DFT-LDA gives tetragonal GeSi₄C₅ (space group I-4m2) a formation energy of -0.1 eV per atom.
DFT-LDA gives tetragonal Ga₂Pt (space group P4/mmm) a formation energy of -0.3 eV per atom.
SCAN gives tetragonal Cs₂Ge₂Cl₃Br₃ (space group P-4m2) (P = 0.5 GPa) a calculated band gap of 0.9 eV.
GGA-PBEsol predicts that monoclinic Sc₃InAl₂N₆ (space group Cm) ((001) in-plane biaxial strain of -1.5%) has an electron effective mass of 0.47 m0.
GGA-PBEsol gives HfVO4 (space group P21/c) (+1.6% uniaxial strain along [010]) a mean atomic volume of 11 Å3/atom.
PW91 gives a two-dimensional crystal of In₂PbGeI₂ a D(E) averaged from about 0.2 eV below to about 0.2 eV above E_F of 0.508 states/eV per atom.
GGA-PBE predicts that KLiNb2O6 (space group R32) has a unit cell dimension a of 5.536 Å, a lattice parameter c of 13.88 Å, a density of 4.434 g/cm3 and an average nearest-neighbor distance of 2.091 Å.
DFT-LDA predicts that trigonal TiMo₃CN₃ (space group P3m1) has a formation energy of -1.2 eV per atom.
vdW-DF-cx predicts that a sheet of V2FeO6 has a vacuum work function of 6.7 eV.
MACE-MPA-0+D3(BJ) (machine-learned potential) gives trigonal ZrTiS₄ (space group P-3m1) (shear strain of +1.8% between the [0001] and [1-100] directions) a ΔE vs. the undeformed cell of 0.145 meV per atom and a shear component of the stress tensor of 0.125 GPa.
optB88-vdW gives monoclinic PtNiGe₂ (space group P2₁/m) ((001) in-plane biaxial strain of +1.5%) a D(E) averaged from about 0.2 eV below to about 0.2 eV above E_F of 0.371 states/eV per atom, a ΔE vs. the undeformed cell of 4.231 meV per atom and an average in-plane normal stress (+ tensile, − compressive) of 2.916 GPa.
GGA-PBEsol gives monoclinic Si₂CGe (space group Pm) (ε_[001] = +1.6%, uniaxial) a unit cell dimension a of 5.760 Å, a lattice parameter b of 3.438 Å, a lattice parameter c of 6.232 Å, a density of 3.789 g/cm3, an average nearest-neighbor distance of 2.056 Å and a shortest Si nearest-neighbour distance of 1.920 Å.
r²SCAN predicts that orthorhombic Sr₂HfTiO₆ (space group Pmm2) has an electron effective mass of 1.35 m0.
MEAM (force field) predicts that MnFe2Co (space group Pmmm) has a bulk modulus K of 185 GPa.
WC gives tetragonal TiIn (space group P4/mmm) a bulk modulus K of 107 GPa.
DFT-LDA predicts that CsRbSn2I6 (space group P4/mmm) has a formation energy of -1.2 eV per atom.
rev-vdW-DF2 predicts that monoclinic CoCuTe₃ (space group C2/m) ((001) in-plane biaxial strain of -1%) has a calculated band gap of 0.0 eV.
DFT-LDA predicts that InBNSb (space group P3m1) (-1.2% biaxial strain in the (0001) plane) has a mean atomic volume of 16 Å3/atom.
GGA-PBEsol predicts that NaLiNb2O6 (space group R3) (remark: doubtful: it includes the strain energy of another functional's geometry) has a formation energy of -2.6 eV per atom.
r²SCAN predicts that Cd4Se2STe (space group Pmm2) (+3% uniaxial strain along [100]) has a mean atomic volume of 30 Å3/atom.
DFT-LDA predicts that hexagonal AlB₃As₄ (space group P-6m2) has a hole conductivity effective mass (directional harmonic mean) of 0.484 m0.
HSE06@PBE predicts that cubic CdZn₃Se₄ (space group P-43m) (using the CdZn₃S₄ cell parameters) has a calculated band gap of 2.7 eV. Measurements on CdZn3Se4 (alloy, F-43m) find a band gap of 2.46 eV (film, 15 K, photoluminescence).
DFT-LDA gives monoclinic In₂Al₃BN₆ (space group Cm) an electron effective mass of 0.27 m0.
PET-OMAD-S (machine-learned potential) gives Li3Cu3NAs (space group Pmmm) a VRH shear modulus G of 15.18 GPa and a Hill-averaged Young's modulus of 40.84 GPa.
GGA-PBE gives normal spinel magnesium orthotitanate a mean atomic volume of 11 Å3/atom.
PBE+D3(BJ) gives tetragonal CaSnF₄ (space group P4/nmm) a mean atomic volume of 15 Å3/atom.
PET-OMat-S (machine-learned potential) gives tetragonal TiAu₂ (space group I4/mmm) a mean atomic volume of 17 Å3/atom. Experiment gives it a volume of 16.74 Å³/atom (diffraction).
GGA-PBE gives scheelite-type hafnium germanate (remark: doubtful) a lattice parameter c of 10.62 Å and an average nearest-neighbor distance at the 8-coordinate Hf site of 2.210 Å. Measurements on it find c = 10.5 Å (scheelite, X-ray diffraction).
GGA-PBEsol gives monoclinic Sr₂ScTaO₆ (space group C2/c) ((001) in-plane biaxial strain of +1%) a lowest optical phonon frequency at Γ (imaginary shown as negative) of -54.39 cm^-1.
GGA-PBEsol predicts that cubic TaGe (space group Fm-3m) (using the HfGe cell parameters) has a bulk modulus K of 105 GPa.
PBE+D3(BJ) gives trigonal NaInBr₄ (space group P3m1) (ε_[11-20] = -0.5%, uniaxial) (remark: without LO-TO splitting) a highest phonon wavenumber at q = 0 (without LO–TO splitting) of 180 cm^-1.
MACE-MPA-0 (machine-learned potential) gives orthorhombic Pb₂Si (space group Imm2) (ε_[100] = +0.75%, uniaxial) a ΔE vs. the undeformed cell of 0.141 meV per atom and a longitudinal stress in uniaxial tension (+) or compression (−) of 0.183 GPa.